Computed values

Task: estimate the PBEsol result for trigonal Fe<sub>2</sub>CoIr<sub>6</sub> (#162) ((0001) biaxial strain, ε = +4.5%).
Answer: lattice constant a 4.833 Å, lattice constant c 6.233 Å, density 17.44 g/cm³, mean distance to the nearest neighbour 2.570 Å, shortest distance from Ir to its first shell of neighbours 2.569 Å and longest distance from Ir to its first shell of neighbours 2.794 Å

Q: What does r2SCAN give for orthorhombic NbW (#65) (at a pressure of 5 GPa)?
A: The lattice constant a is 3.196 Å, the lattice constant b is 4.527 Å, the lattice constant c is 4.540 Å, the density is 13.99 g/cm³, the mean distance to the nearest neighbour is 2.771 Å and the shortest distance from Nb to its first shell of neighbours is 2.771 Å.

Task: estimate the HSE06 result for SnGeSi6 (Pmm2) (at 2 GPa).
Answer: lattice constant a 3.928 Å, lattice constant b 3.928 Å, lattice constant c 11.16 Å, density 3.470 g/cm³, mean distance to the nearest neighbour 2.383 Å and shortest distance from Ge to its first shell of neighbours 2.396 Å

Task: estimate the r2SCAN result for tetragonal CdCuOS (#129).
Answer: lattice constant a 3.805 Å, lattice constant c 8.958 Å, density 5.736 g/cm³, mean distance to the nearest neighbour 2.313 Å, shortest distance from Cu to its first shell of neighbours 1.934 Å and longest distance from Cu to its first shell of neighbours 1.934 Å

Task: estimate the r2SCAN result for monoclinic Na<sub>2</sub>HfCl<sub>2</sub>Br<sub>4</sub> (#12) (remark: doubtful: two programs disagree under PBEsol).
Answer: lattice constant a 12.16 Å

Q: What does r2SCAN give for orthorhombic Ag<sub>2</sub>GeTe<sub>2</sub>S (#36) (at a pressure of 1 GPa)?
A: The lattice constant a is 13.10 Å, the lattice constant b is 7.358 Å, the lattice constant c is 6.817 Å, the density is 5.819 g/cm³, the mean distance to the nearest neighbour is 2.456 Å and the shortest distance from Ge to its first shell of neighbours is 2.308 Å.

Q: What does r2SCAN give for HgSe (P42/mnm)?
A: The lattice constant a is 7.544 Å, the lattice constant c is 4.377 Å, the density is 7.454 g/cm³, the mean distance to the nearest neighbour is 2.635 Å and the mean distance from Hg to its 4 nearest neighbours is 2.685 Å.
When HgSe (F-43m) is measured, the density is 8.26 g/cm³ (298 K).

Q: What does r2SCAN give for PbSiO3 (Pm-3m)?
A: The lattice constant a is 3.710 Å, the density is 9.210 g/cm³, the mean distance to the nearest neighbour is 2.009 Å, the shortest distance from Si to its first shell of neighbours is 1.855 Å and the longest distance from Si to its first shell of neighbours is 1.855 Å.
Experiment gives PbSiO3 (phase not stated) a density of 6.49 g/cm³ (given as specific gravity).

Q: What does r2SCAN give for trigonal CdHg<sub>5</sub>S<sub>4</sub>Te<sub>2</sub> (#156) (+2% strain applied along the [11-20] axis)?
A: The lattice constant a is 4.325 Å, the lattice constant c is 21.19 Å, the density is 7.142 g/cm³, the mean distance to the nearest neighbour is 2.626 Å, the shortest distance from Hg to its first shell of neighbours is 2.550 Å and the longest distance from Hg to its first shell of neighbours is 2.855 Å.

Q: What does HSE06 give for HfO2 (C2/m)?
A: The lattice constant a is 6.095 Å, the lattice constant b is 8.858 Å, the lattice constant c is 5.690 Å, the density is 7.996 g/cm³, the mean distance to the nearest neighbour is 2.049 Å and the β of the conventional cell is 121.4 °.
When HfO2 (phase not stated) is measured, the density is 10.1 g/cm³.

Task: estimate the r2SCAN result for monoclinic CaNiSi<sub>2</sub> (#12).
Answer: lattice constant a 6.678 Å, lattice constant b 3.865 Å, lattice constant c 5.832 Å, density 3.702 g/cm³, mean distance to the nearest neighbour 2.497 Å and mean distance from Ca to its 20 nearest neighbours 3.447 Å

Q: What does HSE06 give for tetragonal Cd<sub>5</sub>OSe<sub>4</sub> (#119)?
A: The lattice constant a is 4.238 Å, the lattice constant c is 28.66 Å, the density is 5.769 g/cm³ and the mean distance to the nearest neighbour is 2.534 Å.

Q: What does r2SCAN give for orthorhombic V<sub>2</sub>MoO<sub>8</sub> (#35) (+2% strain applied along the [100] axis)?
A: The lattice constant a is 3.714 Å, the lattice constant b is 19.02 Å, the lattice constant c is 4.102 Å, the density is 3.733 g/cm³, the mean distance to the nearest neighbour is 1.727 Å and the shortest distance from Mo to its first shell of neighbours is 1.695 Å.
When V2MoO8 (Cmm2) is measured, a = 3.62, b = 19.4, c = 4.13 Å (diffraction, on the paper's own axes).

Q: What does r2SCAN give for monoclinic Sc<sub>2</sub>PS (#12)?
A: The lattice constant a is 6.440 Å, the lattice constant b is 3.721 Å, the lattice constant c is 6.477 Å, the density is 3.468 g/cm³, the mean distance to the nearest neighbour is 2.617 Å and the mean distance from P to its 6 nearest neighbours is 2.600 Å.

Q: What does HSE06 give for monoclinic In<sub>2</sub>SeS (#10)?
A: The lattice constant a is 4.935 Å, the lattice constant b is 4.043 Å, the lattice constant c is 10.78 Å, the density is 5.264 g/cm³, the mean distance to the nearest neighbour is 2.561 Å and the β of the conventional cell is 91.38 °.

Task: estimate the r2SCAN result for orthorhombic HfNi<sub>5</sub> (#65) ((100) biaxial strain, ε = -3%).
Answer: lattice constant a 3.776 Å, lattice constant b 10.39 Å, lattice constant c 3.544 Å, density 11.28 g/cm³, mean distance to the nearest neighbour 2.429 Å and shortest distance from Hf to its first shell of neighbours 2.545 Å